Within AM05, In2Al3Ga5N10 (Pm) (remark: doubtful: it includes the strain energy of another functional's geometry) is found to have a ΔH$_{f}$ of -0.46 eV/atom.
tetragonal TaNbS$_{2}$F$_{4}$ (P4/mmm) was studied in PBEsol, where its lattice parameter a equals 4.050 Å and its lattice parameter c equals 9.345 Å.
Within r2SCAN, the (010) surface plane of orthorhombic IrNiGeSi (Pmc2$_{1}$) (film 17.8 angstroms in thickness) (remark: doubtful) is found to have a density of states within about 0.2 eV of the Fermi energy of 0.291 states/eV per atom.
Within WC, monoclinic Li$_{2}$ScTaS$_{4}$ (P2/m) is found to have a density of states within about 0.4 eV of the Fermi energy of 0.339 states/eV per atom.
A neutral Zn interstitial in Mg3ZnS4 (Pm-3m) (32-atom cell, from the pure elements) was studied in PBE (remark: doubtful: it includes the strain energy of another functional's geometry), where its defect formation energy equals 2.51 eV.
Within PBE, the Cd$_{\mathrm{Au}}$ defect in L12 AuCu$_{3}$ (Pm$\bar{3}$m) (1 of 8 replaced) is found to have a density of states within about 0.4 eV of the Fermi energy of 0.310 states/eV per atom.
Within LAK, a sheet of ZrSn3Se8 (P-3m1) (1 layer) is found to have an ionization energy of 6.36 eV.
Within LDA, a neutral Zn vacancy in zinc-blende ZnS (F-43m) (32-atom cell, Zn-rich) is found to have a defect formation energy of 4.08 eV.
La substituting for Ba in Ba2CaMoO6 (I4/m) (1 in 6) was studied in HSE06+D3(BJ)-ATM, where its computed largest spacing between adjacent energy levels near the Fermi level equals 2.458 eV, its computed electronic gap between occupied and empty levels equals 0.444 eV, its net spin magnetisation per cell equals 1 Bohr magnetons and its largest local magnetic moment (spin contribution) equals 0.480 Bohr magnetons.
Within LDA (VWN), the (001) surface plane of osbornite (TiN) (film 6.4 angstroms in thickness) (remark: doubtful: it includes the strain energy of another functional's geometry) is found to have a γ$_{surf}$ of 1.76 J/m².
Within PBE, the (100) surface of FeCl2 (P42/mnm) (14.9 Å film) (remark: not the ground state) is found to have a workfunction of 5.70 eV.
Within r2SCAN, hydrophilite (CaCl$_{2}$) is found to have a V/N of 28.1 A^3/atom. As measured, it has a volume of 28.09 Å³/atom (diffraction).
S substituting for Br (site 4 of 12) in NaLiNb2Br12 (Pc) (1 in 24) was studied in PBE+D3(BJ), where its lattice parameter a equals 6.642 Å, its cell parameter along the b axis equals 7.182 Å, its lattice parameter c equals 19.34 Å, its mean dopant–nearest-neighbour distance equals 2.151 Å and its relative change in volume per atom equals 0.338 %.
Within LDA, a sheet of PbSn3O4 (Amm2) (1 layer) (remark: doubtful) is found to have an ionization energy of 5.01 eV.
Within PBE, orthorhombic Mg$_{2}$Zn$_{2}$SnSiO$_{8}$ (Imm2) is found to have a m$_{e}$* of 0.27 m₀.
cubic ordered In$_{0.75}$Ga$_{0.25}$P (P$\bar{4}$3m) was studied in PBEsol, where its m$_{e}$* equals 0.06 m₀.
Within PET-OMAD-S (machine-learned potential), the (100) surface plane of tetragonal Na$_{3}$PSe$_{4}$ (P$\bar{4}$2$_{1}$c) (film 11.0 angstroms in thickness) is found to have a γ$_{surf}$ of 0.27 J/m².
Within PBE, monoclinic Ga$_{2}$Al$_{3}$As$_{2}$Sb$_{3}$ (Cm) (remark: without LO-TO splitting) is found to have a highest phonon wavenumber at q = 0 (without LO–TO splitting) of 330 cm-1.
Within LDA, tetragonal AuIn$_{2}$ (P4/nmm) (remark: doubtful) is found to have a density of states within about 0.4 eV of the Fermi energy of 0.370 states/eV per atom.
trigonal TiMo$_{2}$WFe$_{8}$ (P3m1) was studied in LDA, where its ΔH$_{f}$ equals -0.23 eV/atom.
The neutral Va$_{\mathrm{Sc}}$ defect (site 1 of 3) in orthorhombic Sc$_{6}$InN$_{7}$ (Immm) (28-atom supercell) was studied in revPBE (remark: doubtful: the moment doesn't fit the electron count, so bands are partly filled on this k-mesh), where its net spin magnetisation per cell equals 1.387 Bohr magnetons and its largest local magnetic moment (spin contribution) equals 0.224 Bohr magnetons.
The neutral Mg$_{\mathrm{Zn}}$ defect (site 2 of 4) in trigonal ordered Mg$_{0.5}$Zn$_{0.5}$O (P3m1) (48 atoms per supercell, pure elements as reference) was studied in PBE, where its defect formation energy equals -2.48 eV.
The neutral Va$_{\mathrm{N}}$ defect in wurtzite BN (biaxially strained by +1.5% in the (0001) plane, supercell of 36 atoms, boron-rich) was studied in MACE-MPA-0 (machine-learned potential), where its defect formation energy equals 4.55 eV.
A neutral Ge-on-Sn antisite in Si2GeSn (P-4m2) (32-atom cell) was studied in B3LYP, where its computed largest spacing between adjacent energy levels near the Fermi level equals 1.118 eV and its computed electronic gap between occupied and empty levels equals 1.118 eV.